In₂SnTeO₈ [Cmmm, No. 65] by PBEsol => volume 12.5 Å³ per atom
YSc₅Ni₂Zn₄ [C2/m, No. 12] by MACE-MPA-0 (machine-learned potential) => formation energy -0.39 eV per atom
Ga5N2As3 [C2], neutral As vacancy (site 1 of 2), 30-atom cell by HSE06 => calculated widest gap near the Fermi level 0.997 eV, calculated gap between filled and empty levels 0.000 eV
Ti₈ZnSb₂(001) [C2/m, No. 12], d_slab = 6.4 Å by HSE06 => work function 3.54 eV
Sc5NCl8 [C2/m], neutral Sc vacancy (12-fold site), 28-atom cell by r2SCAN (remark: doubtful: the moment doesn't fit the electron count, so bands are partly filled on this k-mesh) => calculated widest gap near the Fermi level 2.662 eV, calculated gap between filled and empty levels 0.000 eV
FeAu₅ [C2/m, No. 12] by SCAN+rVV10 (remark: doubtful: it includes the strain energy of another functional's geometry) => formation energy 0.02 eV per atom
AgAl₂In₃Se₈ [P4̄, No. 81] by PET-OMAD-S+D3(BJ) (machine-learned potential) => transverse speed of sound in a polycrystal 1.929 km/s, elastic Debye temperature 220.1 K
RuCl₂Br [Cc, No. 9] by r2SCAN+D3(BJ) => density of states within about 0.4 eV of the Fermi level 0.637 states/eV per atom
Au₇Ag₂ [P3̄1m, No. 162] by SevenNet-l3i5 (machine-learned potential) => shear modulus (Hill average) 14.18 GPa, Young's modulus (Hill average) 40.97 GPa, elastic constant C11 156.3 GPa, elastic constant C12 120.6 GPa, elastic constant C13 108.7 GPa, elastic constant C33 136.4 GPa
Sb₂SeTe₂ [P1̄, No. 2] by rVV10 => volume 32.2 Å³ per atom [experiment: Sb2SeTe2 (R-3m): volume = 30.32 Å³/atom (302 K, diffraction)]
silver lanthanum molybdate (LaAgMo₂O₈) [I4̄, No. 82], substitutional copper impurity at the silver site (Cu_Ag), substituted fraction x = 1/4 by r2SCAN => substitution energy 0.58 eV
1T-HfS2 [P-3m1], sheet, 3 layers by rev-vdW-DF2 => ionization potential 6.49 eV
BaSr₄Ca₈(110) [C2/m, No. 12], d_slab = 15.5 Å by optB88-vdW => density of states within about 0.2 eV of the Fermi level 1.394 states/eV per atom
TiTaNbIr(110) [F4̄3m, No. 216], d_slab = 11.2 Å by MS-B86bl => work function 4.29 eV
GeClBr [Pmn2₁, No. 31], substitutional antimony impurity at the germanium site (Sb_Ge), substituted fraction x = 1/8 by LDA (remark: doubtful: it includes the strain energy of another functional's geometry) => substitution energy 1.87 eV
In₃Ga₃Se₄Te₂ [Cm, No. 8], nanosheet, 2-layer stack by HSE06@PBE (remark: doubtful) => electron affinity 3.94 eV
Fe₃CoPd₂Ni₆ [Pm, No. 6], neutral antisite cobalt on the palladium sublattice (Co_Pd) (next to 4 Fe, 6 Ni and 2 Pd), vs. pure elements, 24 atoms/cell by PBEsol => formation energy 0.10 eV
La2Ti2O7, (110) film, about 12 Å thick (on the ordered crystal's own axes), with S for the outermost O by PBEsol => calculated band gap 3.04 eV
MgHf2Zr [P4mm] by PBEsol => elastic constant C13 63.10 GPa, elastic constant C33 91.55 GPa, elastic constant C44 61.47 GPa, Poisson's ratio (Hill average) 0.281, longitudinal speed of sound in a polycrystal 3.872 km/s, transverse speed of sound in a polycrystal 2.135 km/s
Mg₄Cu₂Zn(0001) [R3̄m, No. 166], d_slab = 21.1 Å by HSE06 (remark: doubtful: it includes the strain energy of another functional's geometry) => surface energy 0.85 J/m²
Al4Ga4SeSTe10 [P1] by HSE06 => calculated band gap 0.89 eV
WRuGe₂ [Fm3̄m, No. 225], neutral ruthenium vacancy (V_Ru), 32-site supercell by r2SCAN => density of states within about 0.4 eV of the Fermi level 0.929 states/eV per atom
AlGaN2 [P3m1], neutral Al vacancy (site 1 of 2), 32-atom cell by PBEsol (remark: doubtful: two programs disagree under PBEsol) => net spin moment of the cell 1 μB
Y₃TaO₇ [Cmcm, No. 63], substitutional molybdenum impurity at the tantalum site (Mo_Ta), substituted fraction x = 1/4 by HSE06 => calculated gap between filled and empty levels 2.093 eV, net spin moment of the cell 1 μB, largest spin moment on one atom 0.822 μB